Computed values

* Ti3NbN4 (Cmmm): DFT (PBEsol) density 6.317 g/cm³, mean distance to the nearest neighbour 2.106 Å, lattice constant a 6.036 Å, lattice constant b 8.495 Å, lattice constant c 2.999 Å, mean distance from the Ti site to its 6 nearest neighbours 2.114 Å
* Bi1 In1 Mn2 O6 (#146): DFT (PBE) density 7.280 g/cm³, mean distance to the nearest neighbour 2.061 Å, lattice constant a 5.455 Å, lattice constant c 14.06 Å
* Be1 Cd3 S2 Se2 (#35): DFT (PBEsol) density 5.076 g/cm³, mean distance to the nearest neighbour 2.319 Å, lattice constant a 8.011 Å, lattice constant b 8.136 Å, lattice constant c 5.705 Å, mean distance from the Be site to its 4 nearest neighbours 2.200 Å
* Hf1 Zr1 (#187): DFT (PBE) density 9.742 g/cm³, mean distance to the nearest neighbour 3.166 Å, lattice constant a 3.218 Å, lattice constant c 5.127 Å, shortest distance from Zr to another atom 3.166 Å
* Co1 Cu1 Sn8 (#21): DFT (PBEsol) density 7.930 g/cm³, mean distance to the nearest neighbour 2.675 Å, lattice constant a 6.287 Å, lattice constant b 11.40 Å, lattice constant c 6.267 Å, mean distance from the Cu site to its 8 nearest neighbours 2.767 Å
* Cs1 Cu3 S2 (#12): DFT (PBEsol) density 5.714 g/cm³, mean distance to the nearest neighbour 2.446 Å, lattice constant a 14.45 Å, lattice constant b 3.856 Å, lattice constant c 8.654 Å, β of the conventional cell 110.8 °
* Ga1 In1 Pt1 (#216): DFT (PBEsol) density 10.74 g/cm³, mean distance to the nearest neighbour 2.672 Å, lattice constant a 6.170 Å, mean distance from the Ga site to its 4 nearest neighbours 2.672 Å
* Fe1 Te2 (#194): rev-vdW-DF2 density 7.307 g/cm³, mean distance to the nearest neighbour 2.606 Å, lattice constant a 3.592 Å, lattice constant c 12.65 Å, shortest distance from Fe to another atom 2.606 Å [experiment: Fe1 Te2 (Pnnm): density = 8.094 g/cm³ (300 K)]
* Hf1 O6 Sr2 Ti1 (#123): DFT (PBEsol) density 6.463 g/cm³, mean distance to the nearest neighbour 2.126 Å, lattice constant a 4.009 Å, lattice constant c 7.953 Å, mean distance from the Hf site to its 6 nearest neighbours 2.026 Å
* Al3 Ti1 (#25): DFT (r2SCAN) density 3.357 g/cm³, mean distance to the nearest neighbour 2.785 Å, lattice constant a 2.785 Å, lattice constant b 4.668 Å, lattice constant c 4.902 Å, shortest distance from Al to another atom 2.785 Å [experiment: Al3 Ti1 (I4/mmm): density = 3.3 g/cm³]
* Pd1 Pt1 (#164): DFT (PBE) density 16.12 g/cm³, mean distance to the nearest neighbour 2.760 Å, lattice constant a 2.760 Å, lattice constant c 9.414 Å, mean distance from the Pt site to its 12 nearest neighbours 2.807 Å
* MgCdZn2S4 (Pm): DFT (PBEsol) density 3.845 g/cm³, mean distance to the nearest neighbour 2.361 Å, lattice constant a 6.368 Å, lattice constant b 3.908 Å, lattice constant c 6.866 Å, β of the conventional cell 90.17 °
* PbAlGeH (P3m1): DFT (PBEsol) density 6.976 g/cm³, mean distance to the nearest neighbour 2.114 Å, lattice constant a 4.220 Å, lattice constant c 4.750 Å, mean distance from the Pb site to its 3 nearest neighbours 2.477 Å
* TiV2Si6 (C222): DFT (PBEsol) density 4.556 g/cm³, mean distance to the nearest neighbour 2.488 Å, lattice constant a 4.591 Å, lattice constant b 7.920 Å, lattice constant c 6.380 Å, mean distance from the V site to its 10 nearest neighbours 2.588 Å
* Ir2 Nb1 O8 V1 (#44): DFT (PBEsol) density 8.458 g/cm³, mean distance to the nearest neighbour 1.916 Å, lattice constant a 6.608 Å, lattice constant b 6.737 Å, lattice constant c 5.788 Å, mean distance from the V site to its 6 nearest neighbours 1.925 Å
* NaIn (Pm-3m): DFT (PBE) density 4.234 g/cm³, mean distance to the nearest neighbour 3.274 Å, lattice constant a 3.781 Å, shortest distance from In to another atom 3.274 Å [experiment: NaIn (B32, Fd-3m): density = 4.7 g/cm³]
* SrBaHf2O6 (P4/mmm): DFT (PBEsol) density 7.967 g/cm³, mean distance to the nearest neighbour 2.229 Å, lattice constant a 4.134 Å, lattice constant c 8.267 Å, mean distance from the Hf site to its 6 nearest neighbours 2.067 Å
* Al2 As1 B1 N4 (#6): DFT (PBE) density 4.159 g/cm³, mean distance to the nearest neighbour 1.766 Å, lattice constant a 5.188 Å, lattice constant b 2.885 Å, lattice constant c 5.222 Å, β of the conventional cell 90.42 °
* In3Al2N5 (Imm2): DFT (PBEsol) density 5.884 g/cm³, mean distance to the nearest neighbour 1.974 Å, lattice constant a 3.328 Å, lattice constant b 16.73 Å, lattice constant c 4.750 Å, mean distance from the N site to its 4 nearest neighbours 2.054 Å
* Au2 Ga3 Ir2 Sn3 (#6): DFT (LDA) density 11.79 g/cm³, mean distance to the nearest neighbour 2.539 Å, lattice constant a 5.895 Å, lattice constant b 3.974 Å, lattice constant c 8.197 Å, β of the conventional cell 99.82 °
* As2 Pd2 Sr1 (#139): DFT (r2SCAN) density 7.501 g/cm³, mean distance to the nearest neighbour 2.716 Å, lattice constant a 4.396 Å, lattice constant c 10.32 Å, mean distance from the Sr site to its 18 nearest neighbours 3.431 Å [experiment: a = 4.376, c = 10.167 Å (ThCr2Si2-type, collapsed tetragonal, powder XRD)]
* Al4 Ni2 Ti3 (#21): DFT (PBEsol) density 4.624 g/cm³, mean distance to the nearest neighbour 2.540 Å, lattice constant a 4.671 Å, lattice constant b 8.546 Å, lattice constant c 6.638 Å, mean distance from the Ti site to its first shell of neighbours 2.770 Å
* Mo6CuPt (Pm-3): DFT (PBEsol) density 11.68 g/cm³, mean distance to the nearest neighbour 2.500 Å, lattice constant a 4.914 Å, mean distance from the Cu site to its 12 nearest neighbours 2.738 Å
* Cl3 Cs1 Pb1 (#38): DFT (PBEsol) density 4.322 g/cm³, mean distance to the nearest neighbour 2.969 Å, lattice constant a 5.686 Å, lattice constant b 10.98 Å, lattice constant c 10.98 Å, shortest distance from Pb to another atom 2.833 Å [experiment: Cl3 Cs1 Pb1 (cubic perovskite, Pm-3m): density = 4.168 g/cm³ (323 K, X-ray density)]
* Al1 As2 Ga1 (#8), Cm configuration, 56% heteroatomic pairs: DFT (PBEsol) density 4.451 g/cm³, mean distance to the nearest neighbour 2.458 Å, lattice constant a 14.91 Å, lattice constant b 4.015 Å, lattice constant c 9.579 Å, β of the conventional cell 105.8 °
* double perovskite Cs₂AgSbCl₆ (#225), uniaxial strain ε = -3% along [001]: DFT (PBE) density 3.709 g/cm³, mean distance to the nearest neighbour 2.878 Å, shortest distance from Sb to its first shell of neighbours 2.657 Å, longest distance from Sb to its first shell of neighbours 2.678 Å, mean transverse strain 1.221 %
* Au7 In1 O4 (#12): DFT (PBEsol) density 11.97 g/cm³, mean distance to the nearest neighbour 2.060 Å, lattice constant a 6.998 Å, lattice constant b 6.381 Å, lattice constant c 9.863 Å, β of the conventional cell 101.1 °
* Nb1 O4 Sb1 (#65): DFT (PBEsol) density 5.824 g/cm³, mean distance to the nearest neighbour 2.026 Å, lattice constant a 7.013 Å, lattice constant b 7.126 Å, lattice constant c 3.180 Å, mean distance from the Sb site to its 6 nearest neighbours 2.244 Å [experiment: Nb1 O4 Sb1 (stibiocolumbite, Pna21): density = 5.68 g/cm³ (calculated from unit cell, X-ray)]
* hexagonal TiB₂: DFT (PBE) density 4.492 g/cm³, mean distance to the nearest neighbour 1.961 Å, lattice constant a 3.033 Å, lattice constant c 3.224 Å, mean distance from the Ti site to its 12 nearest neighbours 2.380 Å [experiment: density = 4.5 g/cm³ (whisker), a = 3.028 Å (hexagonal)]
* hcp Sn: PBE+D3(BJ) density 7.432 g/cm³, mean distance to the nearest neighbour 3.314 Å, lattice constant a 3.382 Å, lattice constant c 5.356 Å, shortest distance from Sn to another atom 3.314 Å [experiment: Sn (white tin (tetragonal), I41/amd): density = 7.31 g/cm³]
* NbIr (P4/mmm): DFT (PBE) density 14.81 g/cm³, mean distance to the nearest neighbour 2.809 Å, lattice constant a 2.867 Å, lattice constant c 3.889 Å, mean distance from the Ir site to its 14 nearest neighbours 2.980 Å [experiment: density = 15.2 g/cm³ (L1_0), a = 2.848, c = 3.863 Å (diffraction)]
* Bi2 S3 Sc2 (#166): PBE+D3(BJ) density 5.905 g/cm³, mean distance to the nearest neighbour 2.643 Å, lattice constant a 3.579 Å, lattice constant c 45.94 Å, mean distance from the S site to its first shell of neighbours 2.674 Å